Computed values

PBE predicts that Rb$_{2}$CuMnO$_{4}$ (rubidium copper manganese oxide) (I-4, #82) has an enthalpy of formation of -1.41 eV per atom.
r2SCAN+rVV10 predicts that BaGdCl$_{5}$ (barium gadolinium chloride) (C2/c, #15) has an enthalpy of formation of -2.85 eV per atom.
r2SCAN predicts that CaEu3Sb3Te (Pm-3m) has a magnetic moment per atom of 0.00 Bohr magnetons per atom.
r2SCAN+rVV10 gives BaAu$_{2}$O$_{4}$ (barium gold oxide) (I4$_{1}$/a, #88) a crystallographic density D$_{x}$ of 9.35 g/cm3, an energy relative to competing phases of -221 meV per atom and a cohesive energy of the solid of 4.29 eV per atom.
r2SCAN+U+rVV10 gives Fe(OH)$_{3}$·H$_{2}$O (P1, #1) a largest site-resolved magnetic moment of 4.01 μ_B, a saturation magnetisation μ_0M_s of 0.00 T and a min(E$_{non}$-FM) − E$_{FM}$ of -102 meV per magnetic atom.
HSE06 predicts that magnesium carbonate (P2$_{1}$3, #198) has a theoretical VBM–CBM gap of 6.75 eV.
r2SCAN predicts that Sc$_{2}$NiP$_{2}$ (scandium nickel phosphide) (P6$_{3}$/mmc, #194) has a volume of 16.3 A^3/atom.
r2SCAN predicts that ThTi2N4 (Pbcm) has an enthalpy of formation of -1.69 eV per atom.
PBE gives beta-PdBi$_{2}$ a volume of 25.5 A^3/atom. Experiment gives it a volume of 24.46 Å³/atom (diffraction).
r2SCAN predicts that silver tetrachloroaurate (C2/c, #15) has an enthalpy of formation of -0.53 eV per atom.
r2SCAN+U predicts that manganese tungsten oxide (I4$_{1}$md, #109) has a magnetic moment per atom of 0.00 Bohr magnetons per atom.
the RPA on formation and cohesion (on PBEsol's orbitals) predicts that B20 nickel monosilicide has a RPA-calculated E$_{form}$ of -0.29 eV per atom. In the lab, NiSi (Pnma) shows a formation enthalpy of -86.1 kJ/mol (298 K).
r2SCAN predicts that SrMgRhH6 (F-43m) has a crystallographic density D$_{x}$ of 4.02 g/cm3, an energy relative to competing phases of 98 meV per atom, a cohesive energy of the solid of 2.95 eV per atom and a N(E$_{F}$) of 0.21 per eV per atom.
r2SCAN gives intermetallic Ca$_{2}$Ag$_{3}$Zn$_{14}$ (R3m, #160) an enthalpy of formation of -0.19 eV per atom.
r2SCAN+U gives Mn2TiVO6 (P1) a crystallographic density D$_{x}$ of 4.70 g/cm3.
r2SCAN+U gives AgCuNiF$_{6}$ (silver copper nickel fluoride) (Pc, #7) a crystallographic density D$_{x}$ of 5.12 g/cm3, an energy relative to competing phases of 38 meV per atom and a N(E$_{F}$) of 0.11 per eV per atom.